Formula & Space group & Method & Average volume per atom [Å3/atom] & expt. \\
\hline
La2Ni4CuGe3 & P-4m2 & r²SCAN & 17 & - \\
AgLi & I4$_1$/amd & r²SCAN & 16 & AgLi (Pm-3m): volume 15.90 Å³/atom (diffraction) \\